First-principles data

Experimentally, Mo2N (I41/amd) has a volume of 11.76 Å³/atom (diffraction).
Task: estimate the DFT-HSE06 result for Mo2N [Pmmn].
Answer: volume 11.7 A^3/atom

Q: What does rVV10 give for TaZr2Se4Te2 [C2/m]?
A: The mean Zr-site bond distance (CN = 6) is 2.787 Å.